DFT results

[HISS] ZnCrP2O7 in P1: mean atomic volume = 11.2 Å³/atom
[r2SCAN+D3(BJ)-ATM] LaZrTaO6 in P-31c: mean atomic volume = 14.3 Å³/atom
[SevenNet-0 (machine-learned potential)] CuHg2InSe4 in I-4, +0.5% isotropic strain within the (001) plane: mean atomic volume = 28.1 Å³/atom
[LDA] Ca8SnGeP2 in I4/mmm: mean atomic volume = 28.3 Å³/atom
[PET-OMAD-S (machine-learned potential)] TiRu5 in P-62m: mean atomic volume = 13.6 Å³/atom
[PBEsol] rock-salt GaN in Fm-3m: mean atomic volume = 9.4 Å³/atom; vs measured: GaN (P63mc): volume = 11.52 Å³/atom (diffraction)
[r2SCAN] CuTi2P3 in P-4m2: mean atomic volume = 14.5 Å³/atom
[HSE06] Ba3CaFeRuO9 in P3m1: mean atomic volume = 13.5 Å³/atom
[PBEsol] RuRh2Zn in Cmmm: mean atomic volume = 13.4 Å³/atom
[r2SCAN+D3(BJ)] TaS2 in R-3m, -0.8% uniaxial strain along [1-100]: mean atomic volume = 19.6 Å³/atom; vs measured: unstrained TaS2 (Fmm2): volume = 35.06 Å³/atom (diffraction)
[LDA] magnesia (MgO) in Fm-3m: mean atomic volume = 9.0 Å³/atom; vs measured: volume = 9.33 Å³/atom (diffraction)
[optB86b-vdW] dicobalt carbide (Co2C) in Pnnm: mean atomic volume = 9.0 Å³/atom; vs measured: volume = 9.38 Å³/atom (diffraction)